Benchmark for RbNa3SnO4 (I41/a)

Volume: calculated: r²SCAN 16.98 Å³/atom | experiment: 17.18 Å³/atom (diffraction)